First-principles data

At the PET-OMat-S (machine-learned potential) level, MoWO6 (P4/mmm, #123) shows an elastic constant C44 of 76.37 GPa.
At the PET-OMAD-S (machine-learned potential) level, NbTaC2 (P-6m2, #187) shows an elastic constant C44 of 123.1 GPa, a Poisson's ratio (Hill average) of 0.274, a longitudinal speed of sound in a polycrystal of 6.736 km/s, a transverse speed of sound in a polycrystal of 3.760 km/s and an elastic Debye temperature of 561.8 K.
According to PET-OMat-S (machine-learned potential), NbTaSe8 (P422, #89) has an elastic constant C44 of 28.92 GPa.
At the PET-OMat-S (machine-learned potential) level, Fe2Co4AgSi (R-3m) shows an elastic constant C44 of 75.14 GPa.
At the DFT (PBEsol) level, wurtzite InN (P63mc) shows an elastic constant C44 of 47.57 GPa, a Poisson's ratio (Hill average) of 0.326, a Vickers hardness (empirical estimate) of 8.072 GPa, a longitudinal speed of sound in a polycrystal of 5.464 km/s, a transverse speed of sound in a polycrystal of 2.774 km/s and an elastic Debye temperature of 372.1 K. Experiment gives InN (P63mc) a nanoindentation hardness of 8.8 GPa (295 K, nanoindentation on the basal faces) and a Debye temperature of 660 K (wurtzite, calorimetric, calorimetry). Experiment gives InN (P63mc) a C44 of 55 GPa (film, grazing-incidence inelastic x-ray scattering).
According to DFT (PBE), Ge7C (P3m1, #156) has an elastic constant C44 of 42.51 GPa.
According to PET-MAD-S 1.6 (machine-learned potential), SrGeMoO6 (P312, #149) has an elastic constant C44 of 39.05 GPa, a Poisson's ratio (Hill average) of 0.323, a longitudinal speed of sound in a polycrystal of 5.878 km/s, a transverse speed of sound in a polycrystal of 3.003 km/s and an elastic Debye temperature of 422.7 K.
At the PET-OMat-S (machine-learned potential) level, alpha-quartz SiO2 shows an elastic constant C44 of 54.10 GPa, a Poisson's ratio (Hill average) of 0.095, a longitudinal speed of sound in a polycrystal of 6.183 km/s, a transverse speed of sound in a polycrystal of 4.137 km/s and an elastic Debye temperature of 568.1 K. Experimentally, it has a C44 of 57.1 GPa (quartz, single crystal, 293 K), a Poisson's ratio of 0.084 (low quartz, 296 K), a longitudinal speed of sound of 6.05 km/s (α-quartz, 298 K), a transverse speed of sound of 4.09 km/s (295 K, Voigt-Reuss-Hill average of measured elastic constants) and a Debye temperature of 572 K (α, calorimetric, from low-temperature specific heat).